DFT results

At the PET-OMAD-S (machine-learned potential) level, gamma''-NbNi3 (space group I4/mmm) shows an elastic stiffness c44 of 122.5 GPa, a Poisson's ratio (Voigt–Reuss–Hill average) of 0.298, an isotropic aggregate V<sub>P</sub> of 6.048 km s⁻¹, a polycrystalline shear wave velocity of 3.243 km s⁻¹ and an elastic-constant Debye temperature T<sub>D</sub> of 472.2 K.

According to SevenNet-l3i5 (machine-learned potential), ordered Mg<sub>0.5</sub>Hg<sub>0.5</sub>S (space group P-4m2) has an elastic stiffness c44 of 20.52 GPa, a Poisson's ratio (Voigt–Reuss–Hill average) of 0.354, an isotropic aggregate V<sub>P</sub> of 3.716 km s⁻¹, a polycrystalline shear wave velocity of 1.765 km s⁻¹ and an elastic-constant Debye temperature T<sub>D</sub> of 202.0 K.

At the PET-OMat-S (machine-learned potential) level, BeSO4 (space group I-4) shows an elastic stiffness c44 of 45.52 GPa, a Poisson's ratio (Voigt–Reuss–Hill average) of 0.092, an isotropic aggregate V<sub>P</sub> of 6.006 km s⁻¹, a polycrystalline shear wave velocity of 4.027 km s⁻¹ and an elastic-constant Debye temperature T<sub>D</sub> of 567.2 K.

According to DFT (PBEsol), Hg<sub>2</sub>ZnTe<sub>3</sub> (space group P3m1) has an elastic stiffness c44 of 14.73 GPa, a Poisson's ratio (Voigt–Reuss–Hill average) of 0.336, an isotropic aggregate V<sub>P</sub> of 2.998 km s⁻¹, a polycrystalline shear wave velocity of 1.490 km s⁻¹ and an elastic-constant Debye temperature T<sub>D</sub> of 156.3 K.

According to PET-OMAD-S (machine-learned potential), hexagonal La2O2S (space group P-3m1) has an elastic stiffness c44 of 35.14 GPa, a Poisson's ratio (Voigt–Reuss–Hill average) of 0.307, an isotropic aggregate V<sub>P</sub> of 5.080 km s⁻¹, a polycrystalline shear wave velocity of 2.683 km s⁻¹ and an elastic-constant Debye temperature T<sub>D</sub> of 331.2 K.

At the PET-MAD-S 1.6 (machine-learned potential) level, Mo<sub>2</sub>SiP (space group P-6m2) shows an elastic stiffness c44 of 188.4 GPa, a Poisson's ratio (Voigt–Reuss–Hill average) of 0.179, an isotropic aggregate V<sub>P</sub> of 7.592 km s⁻¹, a polycrystalline shear wave velocity of 4.748 km s⁻¹ and an elastic-constant Debye temperature T<sub>D</sub> of 637.5 K.

According to PET-OMAD-S (machine-learned potential), Y<sub>3</sub>ZrB<sub>8</sub> (space group P6/mmm) has an elastic stiffness c44 of 170.3 GPa, a largest normal-mode wavenumber at the simulation cell's Brillouin-zone center of 698.0 cm-1, an energy relative to the composition-weighted average of YB<sub>2</sub> and ZrB<sub>2</sub> in their P6/mmm forms of 6.068 meV per atom, a Poisson's ratio (Voigt–Reuss–Hill average) of 0.139, an isotropic aggregate V<sub>P</sub> of 8.370 km s⁻¹ and a polycrystalline shear wave velocity of 5.422 km s⁻¹.

According to PET-OMAD-S (machine-learned potential), CaZn<sub>2</sub>P<sub>2</sub> (space group P-3m1) has an elastic stiffness c44 of 36.99 GPa, a Poisson's ratio (Voigt–Reuss–Hill average) of 0.244, an isotropic aggregate V<sub>P</sub> of 5.603 km s⁻¹, a polycrystalline shear wave velocity of 3.261 km s⁻¹ and an elastic-constant Debye temperature T<sub>D</sub> of 407.2 K.

At the PET-OMat-S+D3(BJ) (machine-learned potential) level, GaAl<sub>2</sub>P<sub>2</sub>As (space group I-4m2) shows an elastic stiffness c44 of 58.29 GPa, a Poisson's ratio (Voigt–Reuss–Hill average) of 0.265, a Vickers hardness (empirical model) of 6.802 GPa, an isotropic aggregate V<sub>P</sub> of 6.406 km s⁻¹, a polycrystalline shear wave velocity of 3.625 km s⁻¹ and an elastic-constant Debye temperature T<sub>D</sub> of 434.8 K.

At the PET-OMAD-S (machine-learned potential) level, Mo<sub>2</sub>AsN (space group P-6m2) shows an elastic stiffness c44 of 121.2 GPa, a Poisson's ratio (Voigt–Reuss–Hill average) of 0.293, an isotropic aggregate V<sub>P</sub> of 6.716 km s⁻¹, a polycrystalline shear wave velocity of 3.635 km s⁻¹ and an elastic-constant Debye temperature T<sub>D</sub> of 518.7 K.

At the DFT (PBEsol) level, rock-salt LaP (space group Fm-3m) (at 8 GPa) shows an elastic stiffness c44 of 28.63 GPa, a Poisson's ratio (Voigt–Reuss–Hill average) of 0.296, an isotropic aggregate V<sub>P</sub> of 5.513 km s⁻¹, a polycrystalline shear wave velocity of 2.968 km s⁻¹ and an elastic-constant Debye temperature T<sub>D</sub> of 339.8 K.

At the PET-OMAD-S (machine-learned potential) level, TaMo<sub>2</sub> (space group I4/mmm) (on the lattice of WMo2) shows an elastic stiffness c44 of 80.91 GPa, a Poisson's ratio (Voigt–Reuss–Hill average) of 0.345, an isotropic aggregate V<sub>P</sub> of 5.420 km s⁻¹, a polycrystalline shear wave velocity of 2.635 km s⁻¹ and an elastic-constant Debye temperature T<sub>D</sub> of 353.9 K.

In the lab, CoAl (Pm-3m) shows a Debye temperature of 630 K (calorimetric, adiabatic low-temperature calorimetry). According to DFT (r2SCAN), beta-cobalt aluminide has an elastic stiffness c44 of 163.3 GPa, a Poisson's ratio (Voigt–Reuss–Hill average) of 0.225, an isotropic aggregate V<sub>P</sub> of 7.702 km s⁻¹, a polycrystalline shear wave velocity of 4.588 km s⁻¹ and an elastic-constant Debye temperature T<sub>D</sub> of 674.7 K.

According to PET-OMat-S (machine-learned potential), WRuRhAl (space group P4mm) has an elastic stiffness c44 of 147.1 GPa, a Poisson's ratio (Voigt–Reuss–Hill average) of 0.283, an isotropic aggregate V<sub>P</sub> of 5.744 km s⁻¹, a polycrystalline shear wave velocity of 3.160 km s⁻¹ and an elastic-constant Debye temperature T<sub>D</sub> of 432.4 K.

Measurements on Sn (I41/amd) find a C44 of 22 GPa (tetragonal, single crystal, 293 K) and a Poisson's ratio of 0.33 (293 K, annealed). According to PET-OMAD-S (machine-learned potential), beta-Sn (space group I41/amd) has an elastic stiffness c44 of 17.01 GPa and a Poisson's ratio (Voigt–Reuss–Hill average) of 0.398.

At the PET-OMAD-S (machine-learned potential) level, ordered Ga<sub>0.75</sub>Al<sub>0.25</sub>P (space group P-4m2) shows an elastic stiffness c44 of 57.19 GPa, a Poisson's ratio (Voigt–Reuss–Hill average) of 0.266, a Vickers hardness (empirical model) of 6.647 GPa, an isotropic aggregate V<sub>P</sub> of 6.108 km s⁻¹, a polycrystalline shear wave velocity of 3.449 km s⁻¹ and an elastic-constant Debye temperature T<sub>D</sub> of 419.4 K.

According to DFT (PBEsol), zinc-blende beryllium selenide (space group F-43m) has an elastic stiffness c44 of 66.91 GPa, a Poisson's ratio (Voigt–Reuss–Hill average) of 0.224, an isotropic aggregate V<sub>P</sub> of 5.911 km s⁻¹, a polycrystalline shear wave velocity of 3.524 km s⁻¹ and an elastic-constant Debye temperature T<sub>D</sub> of 452.4 K.

According to PET-OMat-S (machine-learned potential), Mo<sub>2</sub>NbCN<sub>2</sub> (space group P3m1) has an elastic stiffness c44 of 167.8 GPa, a Poisson's ratio (Voigt–Reuss–Hill average) of 0.259, an isotropic aggregate V<sub>P</sub> of 8.287 km s⁻¹, a polycrystalline shear wave velocity of 4.727 km s⁻¹ and an elastic-constant Debye temperature T<sub>D</sub> of 711.9 K.

According to PET-OMat-S (machine-learned potential), TiWN (space group I41md) has an elastic stiffness c44 of 67.64 GPa, a Poisson's ratio (Voigt–Reuss–Hill average) of 0.342, an isotropic aggregate V<sub>P</sub> of 5.536 km s⁻¹, a polycrystalline shear wave velocity of 2.712 km s⁻¹ and an elastic-constant Debye temperature T<sub>D</sub> of 392.7 K.

At the DFT (PBEsol) level, Au2AgSn (space group P-6m2) shows an elastic stiffness c44 of 28.17 GPa, a polarization-averaged intraband plasma energy of 7.046 eV, an intraband plasma frequency ω<sub>p</sub> (E ∥ ab) of 7.312 eV, a c-axis Drude plasma frequency of 6.482 eV, an orientation-averaged ρλ product of 9.498 10⁻¹⁶ Ω m² and a basal-plane ρλ of 9.414 10⁻¹⁶ Ω m².

At the PET-OMat-S (machine-learned potential) level, TaNbMoC<sub>2</sub> (space group R3m) shows an elastic stiffness c44 of 105.1 GPa, a Poisson's ratio (Voigt–Reuss–Hill average) of 0.298, an isotropic aggregate V<sub>P</sub> of 6.424 km s⁻¹, a polycrystalline shear wave velocity of 3.444 km s⁻¹ and an elastic-constant Debye temperature T<sub>D</sub> of 492.8 K.

According to Stillinger-Weber (force field), ordered Hg<sub>0.5</sub>Zn<sub>0.5</sub>Se (space group P3m1) has an elastic stiffness c44 of 17.41 GPa, a Poisson's ratio (Voigt–Reuss–Hill average) of 0.331, an isotropic aggregate V<sub>P</sub> of 3.573 km s⁻¹, a polycrystalline shear wave velocity of 1.797 km s⁻¹ and an elastic-constant Debye temperature T<sub>D</sub> of 204.4 K.

As measured, Rh (Fm-3m) has a C44 of 184 GPa (single crystal), a Poisson's ratio of 0.27, a longitudinal speed of sound of 6194 m/s (fcc), a transverse speed of sound of 3470 m/s and a Debye temperature of 528.6 K (polycrystal, calorimetric, adiabatic calorimetry at 1.4-4.2 K). At the DFT (PBE) level, face-centered cubic rhodium shows an elastic stiffness c44 of 183.9 GPa, a Poisson's ratio (Voigt–Reuss–Hill average) of 0.253, an isotropic aggregate V<sub>P</sub> of 6.148 km s⁻¹, a polycrystalline shear wave velocity of 3.536 km s⁻¹ and an elastic-constant Debye temperature T<sub>D</sub> of 485.3 K.

At the PET-OMat-S (machine-learned potential) level, YGaN2 (space group P3m1) shows an elastic stiffness c44 of 28.68 GPa, a Poisson's ratio (Voigt–Reuss–Hill average) of 0.372, an isotropic aggregate V<sub>P</sub> of 5.691 km s⁻¹, a polycrystalline shear wave velocity of 2.567 km s⁻¹ and an elastic-constant Debye temperature T<sub>D</sub> of 348.2 K.

When Tc (hcp, P63/mmc) is measured, the Poisson's ratio is 0.31, the longitudinal speed of sound is 6220 m/s (polycrystal, 298 K) and the transverse speed of sound is 3270 m/s (polycrystal, 298 K). According to DFT (PBEsol), Tc (technetium) (space group Fm-3m) has an elastic stiffness c44 of 177.9 GPa, a polarization-averaged intraband plasma energy of 10.63 eV, an orientation-averaged ρλ product of 3.434 10⁻¹⁶ Ω m², a Poisson's ratio (Voigt–Reuss–Hill average) of 0.303, an isotropic aggregate V<sub>P</sub> of 6.711 km s⁻¹ and a polycrystalline shear wave velocity of 3.568 km s⁻¹.

Experiment gives Sb (R-3m) a C44 of 39.3 GPa (single crystal, 295 K), a Poisson's ratio of 0.33 (rhombohedral, polycrystal, derived from measured elastic moduli), a longitudinal speed of sound of 3.4 km/s (solid, probably near melting point), a transverse speed of sound of 1800 m/s (α-As type) and a Debye temperature of 200 K (0 to 300 K, approximate value). At the PET-OMAD-S (machine-learned potential) level, rhombohedral Sb (space group R-3m) shows an elastic stiffness c44 of 31.48 GPa, a Poisson's ratio (Voigt–Reuss–Hill average) of 0.232, an isotropic aggregate V<sub>P</sub> of 3.254 km s⁻¹, a polycrystalline shear wave velocity of 1.921 km s⁻¹ and an elastic-constant Debye temperature T<sub>D</sub> of 204.5 K.

According to PET-OMAD-S (machine-learned potential), GaBP<sub>2</sub> (space group P3m1) has an elastic stiffness c44 of 60.74 GPa, a Poisson's ratio (Voigt–Reuss–Hill average) of 0.240, a Vickers hardness (empirical model) of 10.12 GPa, an isotropic aggregate V<sub>P</sub> of 7.167 km s⁻¹, a polycrystalline shear wave velocity of 4.191 km s⁻¹ and an elastic-constant Debye temperature T<sub>D</sub> of 554.9 K.

At the PET-OMAD-S (machine-learned potential) level, NiAs-type PtSn shows an elastic stiffness c44 of 57.90 GPa, a Poisson's ratio (Voigt–Reuss–Hill average) of 0.345, an isotropic aggregate V<sub>P</sub> of 3.873 km s⁻¹, a polycrystalline shear wave velocity of 1.885 km s⁻¹ and an elastic-constant Debye temperature T<sub>D</sub> of 232.3 K.

According to DFT (PBEsol), Heusler HfCu<sub>2</sub>Al (space group Fm-3m) has an elastic stiffness c44 of 75.61 GPa, a Poisson's ratio (Voigt–Reuss–Hill average) of 0.333, an isotropic aggregate V<sub>P</sub> of 4.797 km s⁻¹, a polycrystalline shear wave velocity of 2.399 km s⁻¹ and an elastic-constant Debye temperature T<sub>D</sub> of 329.1 K.

At the MACE-MPA-0 (machine-learned potential) level, TiRuNiAl (space group P4mm) shows an elastic stiffness c44 of 82.90 GPa, a Poisson's ratio (Voigt–Reuss–Hill average) of 0.302, an isotropic aggregate V<sub>P</sub> of 6.392 km s⁻¹, a polycrystalline shear wave velocity of 3.405 km s⁻¹ and an elastic-constant Debye temperature T<sub>D</sub> of 475.4 K.

At the DFT (PBEsol) level, zinc-blende SiGe (space group F-43m) shows an elastic stiffness c44 of 69.69 GPa, a Poisson's ratio (Voigt–Reuss–Hill average) of 0.214, a Vickers hardness (empirical model) of 8.658 GPa, an isotropic aggregate V<sub>P</sub> of 6.325 km s⁻¹, a polycrystalline shear wave velocity of 3.815 km s⁻¹ and an elastic-constant Debye temperature T<sub>D</sub> of 453.6 K.

When NiS (P63/mmc) is measured, the Debye temperature is 373 K (calorimetric, low-temperature heat capacity). According to PET-OMat-S (machine-learned potential), α-nickel(II) sulfide (space group P6<sub>3</sub>/mmc) has an elastic stiffness c44 of 9.32 GPa, a Poisson's ratio (Voigt–Reuss–Hill average) of 0.435, an isotropic aggregate V<sub>P</sub> of 5.197 km s⁻¹, a polycrystalline shear wave velocity of 1.760 km s⁻¹ and an elastic-constant Debye temperature T<sub>D</sub> of 251.4 K.